First-principles data

We ran DFT (r2SCAN) on cubic PaUOs$_4$ in F-43m, no. 216 and found that its computed band gap is 0.0 eV.
We ran DFT (r2SCAN) on monoclinic Sr$_2$VO$_4$F in C2/m, no. 12 and found that its computed band gap is 4.3 eV.
We ran an optimally tuned hybrid on tetragonal SiO$_2$ in I-42d, no. 122 and found that its computed band gap is 10.4 eV. In the lab, SiO2 (amorphous, fused silica) shows a band gap of 9.0 eV (298 K).
We ran DFT (r2SCAN) on orthorhombic CaCuNiTe$_3$ in Cmcm, no. 63 and found that its computed band gap is 0.0 eV.
When tetragonal Zr$_3$CoZn in P4mm, no. 99 is calculated with DFT (r2SCAN), the computed band gap is 0.0 eV.
We ran hybrid DFT (HSE06) on Ba2MgIrO6 in R-3m and found that its computed band gap is 1.9 eV.
When Nb2Fe in Pmmm is calculated with DFT (PBEsol), the computed band gap is 0.0 eV.
We ran hybrid DFT (HSE06) on BiAtO2 in R-3m and found that its computed band gap is 0.0 eV.
When tetragonal MoSiO$_5$ in P4/n, no. 85 is calculated with hybrid DFT (HSE06), the computed band gap is 3.8 eV.
We ran r2SCAN+rVV10 on monoclinic Nd$_2$Pd$_3$Sb$_4$ in P2$_1$/m, no. 11 (remark: 4f levels left out) and found that its computed band gap is 0.0 eV.
We ran DFT (r2SCAN) on La2Mg3N4 in P21/m and found that its computed band gap is 1.7 eV.
When cubic Hf$_9$Zn$_7$ in Pm-3m, no. 221 is calculated with DFT (r2SCAN), the computed band gap is 0.0 eV.
When hexagonal Ba$_3$MoTc$_2$O$_9$ in P6$_3$/mmc, no. 194 is calculated with DFT (r2SCAN), the computed band gap is 0.0 eV.
We ran DFT (r2SCAN) on Fe5N in C2/m and found that its computed band gap is 0.0 eV.
When monoclinic CoGa$_6$O in P2, no. 3 is calculated with DFT (r2SCAN), the computed band gap is 0.0 eV.
When ZrFeAl4 in P4/mmm (no spin) is calculated with DFT (r2SCAN), the computed band gap is 0.0 eV.
When tetragonal La$_2$CuMnPO$_2$Te in P4/nmm, no. 129 is calculated with hybrid DFT (HSE06), the computed band gap is 1.3 eV.
When super-tetragonal BiFeO$_3$ is calculated with r2SCAN+U, the computed band gap is 2.1 eV.
When orthorhombic AuF$_2$ in Immm, no. 71 is calculated with hybrid DFT (HSE06), the computed band gap is 2.7 eV.
We ran hybrid DFT (HSE06) on palmierite-type Ba$_3$Nb$_2$O$_8$ and found that its computed band gap is 6.1 eV.
When monoclinic Sr$_4$Ru$_2$TeO$_{12}$ in C2/m, no. 12 is calculated with hybrid DFT (HSE06), the computed band gap is 2.7 eV.
When Sr2AlS3 in P-1 is calculated with DFT (r2SCAN), the computed band gap is 1.8 eV.
We ran hybrid DFT (HSE06) on monoclinic NaCaOsReO$_6$ in P2$_1$, no. 4 and found that its computed band gap is 1.0 eV.
We ran DFT (r2SCAN) on rutile VO2 in P42/mnm and found that its computed band gap is 0.0 eV. Experiment gives VO2 (monoclinic, P21/c) a band gap of 0.7 eV (low-temperature semiconducting phase).
We ran hybrid DFT (HSE06) on tetragonal Be$_3$WN$_4$ in I-42m, no. 121 and found that its computed band gap is 4.4 eV.
When Rb2SrBeH6 in Fm-3m is calculated with DFT (r2SCAN), the computed band gap is 2.7 eV.
When BaN2Ti in P4/nmm is calculated with hybrid DFT (HSE06), the computed band gap is 1.7 eV.
When ilmenite-type TiSnO$_3$ in R-3, no. 148 is calculated with DFT (r2SCAN), the computed band gap is 1.5 eV. Experimentally, it has a band gap of 1.82 eV (powder, diffuse reflectance).
We ran r2SCAN+U on orthorhombic Ti$_2$GeO$_5$ in Pca2$_1$, no. 29 and found that its computed band gap is 1.7 eV.
We ran r2SCAN+rVV10 on triclinic LaSc$_2$NbS$_6$ in P-1, no. 2 and found that its computed band gap is 0.6 eV.
When double perovskite La2NiRuO6 is calculated with r2SCANh, the computed band gap is 1.2 eV.
When monoclinic MoAu$_3$P$_2$ in Pm, no. 6 is calculated with r2SCAN+rVV10, the computed band gap is 0.0 eV.